Simulation summary

* Ga6Te3Se2S, two-dimensional structure: PET-MAD-S 1.6 (machine-learned potential) (remark: doubtful: the cell and its end members may not have kept one structure) mixing energy relative to isostructural Ga2TeSe and Ga2TeS sheets -0.606 meV atom⁻¹
* tin germanide SnGe3 in P3m1, neutral Sn vacancy (V_Sn), 36-atom cell: r2SCAN mean outward relaxation of the nearest neighbours around the defect -0.436 angstrom, largest host-atom relaxation distance 0.553 angstrom
* (11-20)-oriented Hg2SeTe surface in R3m, 4.5 Å film: PBEsol E_vac − E_VBM 5.2 eV
* InAlSb2 in P3m1, Zn substituting for In, 25% Zn: AM05 calculated largest spacing between adjacent energy levels near the Fermi level 0.406 eV, calculated energy of the lowest unoccupied state relative to the highest occupied state 0.000 eV
* (100)-oriented cobalt monoboride surface in Pnma, 10.2 Å film: vdW-DF-cx (remark: doubtful: it includes the strain energy of another functional's geometry) surface energy 3.8 J m⁻²
* (110)-oriented Na2SeO surface in P4/mmm, 4.1 Å film: PBE DOS near E_F (about ±0.2 eV) 1.050 states/eV per atom
* tungsten molybdenum silicide WMoSi4 in Cmmm: PBEsol cell length a 4.522 angstrom, length of lattice vector b 7.822 angstrom, unit cell dimension c 4.524 angstrom
* FeB, (001) film, about 7 Å thick, with Ga for the outermost B: PW91 DOS near E_F (about ±0.2 eV) 0.682 states/eV per atom, spin polarisation near the Fermi level -29.56 %, largest local magnetic moment (spin contribution) 1.774 Bohr magnetons
* zirconium titanium silicide ZrTiSi2 in Pmn21, (100) surface, 7.4 Å film: r2SCAN DOS near E_F (about ±0.2 eV) 0.536 states/eV per atom
* CuBiOTe in P4/nmm, neutral O vacancy, 32-atom cell, from the pure elements: SevenNet-0 (machine-learned potential) E_form 3.1 eV
* 2H-zinc sulfide, Br on the S site (Br_S), under -0.5% of biaxial strain in the (0001) plane, 25% Br: HSE06 (remark: doubtful) net magnetic moment of the simulation cell (spin only) 0.125 Bohr magnetons, largest local magnetic moment (spin contribution) 0.032 Bohr magnetons
* TiNb2MoSi8 in C222, Bi substituting for Si (next to 1 Mo, 2 Nb, 9 Si and 2 Ti), 6.25% Bi: r2SCAN cell length a 8.504 angstrom, length of lattice vector b 8.702 angstrom, unit cell dimension c 4.791 angstrom, mean distance between the dopant and its 14 nearest neighbours 2.952 angstrom, change in average atomic volume 4.318 %
* (110)-oriented CsCl-type LiAg surface, 6.7 Å film: PBEsol (remark: doubtful: it includes the strain energy of another functional's geometry) surface energy 0.8 J m⁻²
* In2SeS in Cm: PBE+D3(BJ) formation energy from the elements -0.5 eV atom⁻¹
* zirconium tantalum aluminum carbide Zr3Ta3Al2C4 in P-3m1, neutral Ta vacancy (V_Ta) (6-fold site), 36-atom cell: r2SCAN DOS near E_F (about ±0.4 eV) 0.354 states/eV per atom
* Ba2LaRuO6 in R-3, Ir substituting for Ru, 25% Ir: PBE (remark: doubtful) net magnetic moment of the simulation cell (spin only) 11 Bohr magnetons
* monoclinic indium monoselenide, two-dimensional structure, 3 layers: HSE06@PBE calculated smallest valence-to-conduction band gap at the same k-point 2.009 eV [observed: bulk InSe (hexagonal layered): smallest direct gap = 1.4 eV]
* tetragonal cesium lead iodide: PBE cell volume per atom 51 A^3/atom [observed: CsPbI3 (Pnma): volume = 44.39 Å³/atom (293 K, diffraction)]
* SrSO3 in P21/m: vdW-DF2 cell volume per atom 15 A^3/atom
* intermetallic NiAl5 in Cmmm, neutral antisite Al on the Ni sublattice (Al_Ni), 36-atom cell, Al-rich: PBE (remark: doubtful) E_form 0.1 eV
* (010)-oriented intermetallic GaAl surface in Cm, 4.5 Å film: PBEsol mean distance to the closest neighbouring atom 2.803 angstrom, film thickness measured between the outermost atomic centers 3.074 angstrom, minimum interatomic distance 2.783 angstrom
* (10-10)-oriented wurtzite zinc oxide surface in P63mc, 5.7 Å film: r2SCAN surface energy 1.0 J m⁻²
* copper, (001) surface slab, about 7 Å thick, with Al for the outermost Cu: PBE+D3(BJ) DOS near E_F (about ±0.2 eV) 0.478 states/eV per atom
* indium gallium telluride InGa3Te4 in I422: optB86b-vdW (remark: doubtful: it includes the strain energy of another functional's geometry) formation energy from the elements -0.3 eV atom⁻¹
* (001)-oriented intermetallic LiAg2 surface in P2/m, 13.5 Å film: LDA DOS near E_F (about ±0.2 eV) 0.310 states/eV per atom
* SnGe3Sb4 in P-3m1: PBE (remark: doubtful: the cell and its end members may not have kept one structure) energy of mixing ΔE_mix (reference states: GeSb and SnSb, both in space group P63/mmc) 4.880 meV atom⁻¹
* tantalum tungsten carbide TaW3C4 in Pm-3m: PBEsol mass per unit volume 15.56 g cm⁻³, mean distance to the closest neighbouring atom 2.183 angstrom, cell length a 4.367 angstrom, average distance from Ta to its 6 nearest neighbors 2.183 angstrom, average distance from W to its 6 nearest neighbors 2.183 angstrom
* lanthanum iridium silicide LaIr2Si2 in I4/mmm: PET-OMat-S (machine-learned potential) formation energy from the elements -1.0 eV atom⁻¹
* TiMoSi2 in P-6m2, (010) surface, 8.8 Å film: PBEsol mean distance to the closest neighbouring atom 2.504 angstrom, film thickness measured between the outermost atomic centers 7.274 angstrom, minimum interatomic distance 2.459 angstrom
* magnesium zinc oxide MgZn2O3 in Pmm2, Y on the Mg site (Y_Mg), 1 in 8: PBEsol calculated largest spacing between adjacent energy levels near the Fermi level 1.184 eV, calculated energy of the lowest unoccupied state relative to the highest occupied state 0.000 eV [observed: MgZn2O3 (alloy, P63mc): band gap = 3.99 eV (film, optical transmission)]
* hafnium titanium carbide HfTiC2 in Pmmn, Mn on the Ti site (Mn_Ti), 1 in 8: PBEsol (remark: doubtful: a missing or small moment may come from starting with too little spin, or none) DOS near E_F (about ±0.4 eV) 0.323 states/eV per atom
* GeSi9 in R3m, neutral antisite Si on the Ge sublattice (Si_Ge), 40-atom cell, Si-rich: LDA (remark: doubtful: it includes the strain energy of another functional's geometry) E_form 0.1 eV